DFT results

Zr2GaN [R3m], (11-20) surface, 9.7 Å film | DFT-LDA | electronic DOS in a window of about ±0.2 eV centered on the Fermi energy 0.623 states/eV per atom
MoBiF<sub>6</sub> [R-3, no. 148] | PET-OMat-S (machine-learned potential) (remark: doubtful: it relaxed to a cell whose proportions differ from the given one's by over 8%) | lowest Γ-point phonon frequency excluding acoustic modes (imaginary reported as negative) 61.71 cm^-1
GaAlO3 [Cm], N substituting for O (site 1 of 9), 1 in 27 | DFT (PBEsol) (remark: doubtful) | theoretical largest gap near E<sub>F</sub> 1.537 eV; vs lab value: GaAlO3 (alloy, R-3c): band gap 6.45 eV (film, XPS energy-loss onset)
NbW<sub>3</sub>Mo<sub>2</sub> [P4/mmm, no. 123] | PET-OMat-S (machine-learned potential) | C<sub>44</sub> 100.6 GPa | isotropic Poisson ratio (VRH) 0.307 | longitudinal wave velocity of the polycrystalline aggregate 5.394 km s⁻¹ | speed of sound (shear waves, polycrystal) 2.845 km s⁻¹ | Debye temperature from elastic constants 373.1 K
MoW6Al [C2/m] | HSE06 hybrid DFT | electronic DOS in a window of about ±0.4 eV centered on the Fermi energy 0.409 states/eV per atom
2H-NbSe2 [P63/mmc], Te substituting for Se, 1 in 16 | HSE06+D3(BJ) (remark: doubtful: the cells may differ in a second way, such as a distortion that only some of them made, so their differences needn't come from the stated change) | substitution energy 0.5 eV
ZrCrAlC [P-6m2, no. 187] | BEEF-vdW | net magnetic moment μ 0.3 μB per atom
Sr<sub>5</sub>Ga<sub>2</sub>Sn [Fmmm, no. 69], point defect v<sub>Sn</sub><sup>0</sup>, supercell size: 32 atoms | HSE06 hybrid DFT | electronic DOS in a window of about ±0.4 eV centered on the Fermi energy 0.700 states/eV per atom
GaAl<sub>2</sub>B<sub>2</sub>P<sub>2</sub>N<sub>3</sub> [Cm, no. 8] | PET-MAD-S 1.6 (machine-learned potential) | highest zone-center phonon frequency of the computed cell 909.5 cm^-1
ordered Sn<sub>0.5</sub>Ge<sub>0.5</sub>Te (010) [Cm, no. 8], slab thickness = 8.6 Å | r2SCAN meta-GGA | electron affinity (EA) 4.0 eV
ordered CuSe<sub>0.5</sub>Te<sub>0.5</sub> [I-42d, no. 122] | HSE06 hybrid DFT | electronic DOS in a window of about ±0.4 eV centered on the Fermi energy 0.576 states/eV per atom
Fe<sub>8</sub>Pt [I4/mmm, no. 139] | vdW-DF2 | electronic DOS in a window of about ±0.2 eV centered on the Fermi energy 1.053 states/eV per atom | spin polarization near the Fermi level 16.95 % | largest atomic spin magnetic moment 2.285 Bohr magnetons
Cd3Zn4O7 [Cm], Y substituting for Zn (site 4 of 4), 1 in 8 | HSE06 hybrid DFT | theoretical largest gap near E<sub>F</sub> 1.453 eV | theoretical energy separation between the highest filled and lowest empty states 0.000 eV
ordered Sn<sub>0.2</sub>Ge<sub>0.8</sub> [I4<sub>1</sub>/a, no. 88], point defect In<sub>Sn</sub>, sublattice concentration 1/6 | r²SCAN+SOC | substitution energy 0.3 eV
WPO<sub>5</sub> [C2/c, no. 15], point defect F<sub>O</sub> (site 2 of 3), sublattice concentration 1/20 | r2SCAN meta-GGA | substitution energy 1.2 eV
VPt4 [I4/m], (101) surface, 9.8 Å film | r2SCAN meta-GGA | electronic DOS in a window of about ±0.2 eV centered on the Fermi energy 1.026 states/eV per atom